Computed values

Crystal & Space group & lab value & Method & Remark & Atomic volume [Å³ per atom] \\
\hline
Mg$_2$Cu$_2$SnSb & Pmn2$_1$, no. 31 & - & PET-OMat-S (machine-learned potential) & - & 20.1 \\
InBi & P4/nmm & volume = 29.88 Å³/atom (diffraction) & RPBE & - & 32.8 \\
Y$_4$O$_4$TeSe & Cmmm, no. 65 & - & MACE-MPA-0 (machine-learned potential) & - & 18.6 \\
SiTeS & I2$_1$2$_1$2$_1$, no. 24 & - & SevenNet-l3i5 (machine-learned potential) & - & 29.4 \\
monoclinic AlGaO$_3$ & - & - & WC & - & 10.2 \\
Bi$_2$Sb$_2$S$_3$Te$_3$ & Cm, no. 8 & - & PET-OMAD-S+D3(BJ) (machine-learned potential) & - & 26.2 \\
Mn3Ir & P63/mmc & - & PBE & - & 11.7 \\
CsNa$_2$BO$_3$ & Pmmn, no. 59 & volume = 14.52 Å³/atom (diffraction) & PBE & - & 15.0 \\
MgAl7 & R-3m & - & SevenNet-0 (machine-learned potential) & doubtful: it relaxed to a cell whose proportions differ from the given one's by over 8% & 17.2 \\
IrPt$_3$ & Pm$\bar{3}$m, no. 221 & - & PET-OMAD-S (machine-learned potential) & - & 14.8 \\
CuAl$_4$ & I4/m, no. 87 & - & PBEsol & - & 15.1 \\
Ni$_2$AuIn$_3$ & Cmmm, no. 65 & - & PET-OMat-S (machine-learned potential) & - & 19.3 \\
InSb & - & volume = 34.12 Å³/atom (diffraction) & LDA & - & 33.8 \\
SiO2 & P6222 & volume = 13.23 Å³/atom (diffraction) & MACE-MPA-0 (machine-learned potential) & - & 14.0 \\
NaAg3Li4Se4 & P-43m & - & PET-OMat-S (machine-learned potential) & - & 21.0 \\
SnGe$_2$Te$_3$ & Cm, no. 8 & - & PBEsol & - & 27.9 \\
zinc-blende GaSb & F-43m & - & PBEsol & - & 28.5 \\
ZrTiW$_{12}$ & Cmmm, no. 65 & - & MACE-MPA-0 (machine-learned potential) & - & 16.4 \\
3C-SiC & F$\bar{4}$3m, no. 216 & volume = 10.35 Å³/atom (diffraction) & PET-OMAD-S+D3(BJ) (machine-learned potential) & - & 10.2 \\
Na$_3$Li$_5$O$_4$ & P$\bar{4}$3m, no. 215 & - & PBEsol & - & 10.5 \\
ZrB12 & Fm-3m & volume = 7.82 Å³/atom (293 K, diffraction) & PET-MAD-S 1.6 (machine-learned potential) & - & 7.8 \\
HfTiO$_4$ & C2/m, no. 12 & - & PBEsol & - & 12.7 \\
Zr$_3$WO$_8$ & P1, no. 1 & - & PBEsol & - & 11.3 \\
YScB$_4$ & Pmmm, no. 47 & - & PBEsol & - & 10.9 \\